DFT results

At the r2SCAN+rVV10 level, a (1-10) slab of C4P2F12 [P-1, #2] shows a surface energy of 0.09 J/m². At the r2SCAN meta-GGA level, a (101) slab of Hf2CoCuSn2 [I-42d, #122] (ISPIN = 1) shows a surface energy of 2.04 J/m². At the r2SCAN meta-GGA level, a (31-4) slab of ScTi2O5 [C2/c, #15] shows a surface energy of 1.26 J/m². At the r2SCAN meta-GGA level, Y3Ni6Cu2 [Im-3m, #229] shows a volume of 15.3 Å³ per atom. According to r2SCAN meta-GGA, Ca3Zn2Ge3 [Cmcm] has a magnetic moment of 0.00 μB per atom. According to DFT (PBEsol), ScAgIn2 [P4/mmm, #123] has a magnetic moment of 0.00 μB per atom. According to RPBE, a (10-13) slab of Sc2Hf3N4 [P-3m1, #164] has an adsorption energy of whole CO in RPBE of -2.46 eV. According to r2SCAN meta-GGA, Y3Ni2Cu9 [Immm, #71] has a formation energy of -0.19 eV per atom. According to r2SCAN meta-GGA, La8Ir24GaAl15 [Cmm2, #35] has a density of 12.24 g/cm³, an energy above competing phases of 44 meV/atom, a cohesive energy of 6.30 eV/atom and a states at Fermi level of 0.56 per eV per atom. According to r2SCAN+rVV10, the (10-11) surface of Mg2Be17 [R-3m] has a surface energy of 1.85 J/m². According to r2SCAN meta-GGA, Ba4Sn3O10 [Cmce, #64] has a bulk modulus of 89 GPa. At the r2SCAN meta-GGA level, Cu2CdO4 [I4_1/a, #88] shows a formation energy of -0.87 eV per atom. According to a learned potential, on slabs that it relaxed and DFT didn't, La4Ru [I4_1/amd, #141] has a mean surface energy of the equilibrium shape, from slabs that a learned potential relaxed and DFT didn't of 0.87 J/m², a share of the equilibrium shape on its main form of face, from slabs that a learned potential relaxed and DFT didn't of 63 %, a flatness of the equilibrium shape, from slabs that a learned potential relaxed and DFT didn't of 1.229, an elongation of the equilibrium shape, from slabs that a learned potential relaxed and DFT didn't of 1 and a sphericity of the equilibrium shape, from slabs that a learned potential relaxed and DFT didn't of 0.93. According to r2SCAN meta-GGA, NaGe2N3 [Cmc2_1, #36] has a Fröhlich coupling α of the electrons of 0.73, a binding of the electrons' large polaron of 60.3 meV, a mass of the electrons' large polaron of 0.321 mₑ, a Fröhlich coupling α of the holes of 2.26, a binding of the holes' large polaron of 190.8 meV and an electronic permittivity behind the polarons of 4.67. According to HSE06 hybrid DFT, YIn(BO3)2 [R-3, #148] has a computed least direct gap of 6.36 eV and a computed band gap with spin-orbit coupling of 5.90 eV. At the r2SCAN+rVV10 level, the (10-17) surface of SnSb3 [R3m] shows a surface energy of 0.50 J/m². According to a fit to the RPA's screening (on r2SCAN's bands), Ag2HgGeSe2S2 [P1] has an inverse range of the screening of 1.23 Å⁻¹. According to r2SCAN+rVV10, the (102) surface of Au(NO2)(NO3)4 [P21/c] has a surface energy of 0.25 J/m². According to HSE06 hybrid DFT, Sm2Te3 [Immm, #71] (remark: 4f levels left out) has a computed least direct gap of 1.88 eV and a computed band gap with spin-orbit coupling of 0.82 eV. In experiments on Sm2Te3 (Pnma), the band gap is 0.7 eV. At the r2SCAN meta-GGA level, BiInTeO6 [P321, #150] shows a density of 7.40 g/cm³, an energy above competing phases of -12 meV/atom and a cohesive energy of 4.10 eV/atom. According to r2SCAN meta-GGA, a (31-1) slab of Ba(SCN)2 [C2/c, #15] has a surface energy of 0.22 J/m². At the r2SCAN meta-GGA level, Zr10In3Sb3 [P-62m, #189] shows a volume of 22.7 Å³ per atom. According to Slack's formula on r2SCAN's elastic constants, PbMg7Sc16O32 [P-43m] has a lattice thermal conductivity at 300 K by Slack's formula of 3.5 W/(m K). At the r2SCAN+rVV10 level, the (130) surface of CuC2N3 [Cmcm] (remark: perhaps lowered by a distortion) shows a surface energy of 0.19 J/m².